Simulation summary

GW (G0W0 from r²SCAN) run on MgAgAlTe3 (Cm) finished: theoretical band gap = 1.9 eV
HSE06+D3(BJ) run on Sb8Se5STe6 (Cm), uniaxial [100] strain of +3% finished: theoretical band gap = 0.7 eV
r2SCAN run on MnCo2Al2Ga2 (P4mm) (remark: doubtful) finished: theoretical band gap = 0.0 eV
vdW-DF-C09 run on CoAlSn (Pnma) finished: theoretical band gap = 0.0 eV
TM run on Ag6BiAsO8 (R3) finished: theoretical band gap = 0.0 eV
SCAN+rVV10 run on SiPd2 (I4/mmm), applied [100]–[001] shear of +1.12% finished: theoretical band gap = 0.0 eV; vs expt.: unstrained SiPd2 (P-62m): band gap = 0 eV (a metal, no gap)
HSE06 run on BeTiIrAl (F-43m) finished: theoretical band gap = 1.3 eV
LDA run on WSe2 (P-6m2), P = 8 GPa finished: theoretical band gap = 0.9 eV; vs expt.: WSe2 (P-6m2): optical gap = 1.74 eV (film, 1 layer, 12 K, micro-photoluminescence)